Sc6ZnIn [P4/mmm], neutral interstitial B, 32-atom supercell, elemental reference states by GAM (remark: doubtful: it includes the strain energy of another functional's geometry) -> formation energy 2.0 eV
Ta2ReS5Se [Cm], 2D sheet, number of layers: 1 by PET-OMat-S (machine-learned potential) (remark: doubtful: it includes the strain energy of another functional's geometry) -> formation energy -0.9 eV/atom
Sr2SnI6 [C2/m], 2D sheet, 2-layer slab by HSE06+D3 -> cleavage energy 0.1 J/m2
Zn2TeS [P-4m2] by Stillinger-Weber (force field) -> energy of mixing from ZnS and ZnTe in the F-43m structure 46.34 meV/atom
HfVS2Se2 [C2/m], 2D sheet, number of layers: 1 by PBEsol+DMFT -> largest lasting moment of a d shell in the paramagnet 1.041 μB, largest instantaneous moment of a d shell 1.977 μB, mass enhancement of the quasiparticles 1.958
wolframite-type MgWO4 [P2/c], Zr substituting for W, 1 in 4 by GGA-PBEsol -> net spin moment of the cell 2 μB, largest spin moment on one atom 0.397 μB
Ba2InGa3 [Fmmm], neutral missing In atom, simulation box of 24 atoms by optB88-vdW -> density of states within about 0.4 eV of the Fermi level 0.638 states/eV per atom
TiCuAl5 [R3m] by r2SCAN meta-GGA -> lattice constant a 2.800 Å, lattice constant c 47.77 Å
SrPb2Ti3O9 [Pm], neutral missing O atom (site 6 of 9), simulation box of 30 atoms by r2SCAN meta-GGA -> mean outward shift of the defect site's first shell of neighbours 0.359 Å, largest shift of a host atom 0.499 Å
B1 NaCl by r2SCAN meta-GGA (remark: doubtful: the differences between the cells may be largely numerical noise or rounding) -> volume 22 Å³/atom; vs observed: volume = 22.43 Å³/atom (298 K, diffraction)
Ag2HgGeS2Se2 [C2], Al-on-Hg substitution, 1 out of 4 by r2SCAN+rVV10 -> theoretical gap between filled and empty levels 0.000 eV
NiAg2Al4 [I4mm], (100) surface, 7.1 Å film by GGA-PBEsol (remark: doubtful: the cells may differ in a second way, such as a distortion that only some of them made, so their differences needn't come from the stated change) -> distance between the film's outermost nuclei 6.542 Å
Pd4Cu5 [Immm] by HISS -> theoretical band gap 0.0 eV
BaLa3Ag4 [P4/mmm], Mg substituting for Ag, 1 in 16 by HSE06 hybrid DFT -> substitution energy 0.3 eV
LaYCu2Si2, (11-20)-cut slab, roughly 8 angstroms thick, using the ordered phase's crystallographic axes, outermost copper atoms replaced by gold by r2SCAN meta-GGA -> theoretical band gap 0.0 eV
γ-CsPbI3 [Pnma] by HSE06 hybrid DFT -> volume 48 Å³/atom; vs observed: volume = 47.46 Å³/atom (295 K, diffraction)
La3Zn2Ga [Cmmm] by r2SCAN meta-GGA -> formation energy -0.4 eV/atom
tetragonal KN3 by GW (G0W0@r2SCAN) -> theoretical band gap 7.4 eV
Ti2Rh [I4/mmm], (110) surface, 6.4 Å film by GGA-PBEsol -> work function 4.2 eV
A15 Nb3Ir, As-on-Ir substitution, 1 out of 8 by r2SCAN-L -> density of states within about 0.4 eV of the Fermi level 0.763 states/eV per atom
Hf3ZrN [Pm-3m] by HSE06 hybrid DFT -> theoretical band gap 0.0 eV
PtPdNi2Si2 [P4mm], Cu substituting for Ni, 1 in 8 by r2SCAN meta-GGA -> density of states within about 0.4 eV of the Fermi level 0.260 states/eV per atom
MnPdCu4 [F-43m], Mg-on-Mn substitution, 1 out of 4 by r2SCAN+rVV10 -> density of states within about 0.4 eV of the Fermi level 0.377 states/eV per atom, spin polarisation near the Fermi level -9.39 %, net spin moment of the cell 13.73 μB, largest spin moment on one atom 4.322 μB
InGa4P4As [Cm], (010) surface, 7.9 Å thick by GGA-PBEsol -> electron affinity 4.2 eV
SrPtGa3 [I4mm], (100) surface, 10.9 Å thick by GGA-PBEsol -> surface energy 1.0 J/m2
MgScZn3 [Cmcm] by GGA-PBEsol -> lowest optical phonon at the zone centre (negative if imaginary) 57.85 cm⁻¹
Pt2AgGa [P4/mmm], Al-on-Ga substitution, 1 out of 8 by SOGGA -> density of states within about 0.4 eV of the Fermi level 0.261 states/eV per atom
Rb3LuF6 [C2/m], O-on-F substitution (3-fold site), 1 out of 18 by r2SCAN+D3(BJ)-ATM -> net spin moment of the cell 1 μB, largest spin moment on one atom 0.882 μB
BaMgTe2O7 [Ama2], La-on-Ba substitution, 1 out of 4 by PBEsol+D3(BJ) (remark: doubtful: it includes the strain energy of another functional's geometry) -> substitution energy -0.7 eV
Rh2PtIn [I4/mmm] by r2SCAN meta-GGA -> lattice constant a 4.031 Å, lattice constant c 7.622 Å
CrIrNi, (010)-cut slab, roughly 8 angstroms thick, using the ordered phase's crystallographic axes, outermost chromium atoms replaced by manganese by GGA-PBEsol (remark: doubtful) -> density of states within about 0.2 eV of the Fermi level 0.969 states/eV per atom, spin polarisation near the Fermi level 10.07 %, largest spin moment on one atom 2.683 μB
Ca2Pd6As3 [P31m] by r2SCAN meta-GGA -> density of states within about 0.4 eV of the Fermi level 0.316 states/eV per atom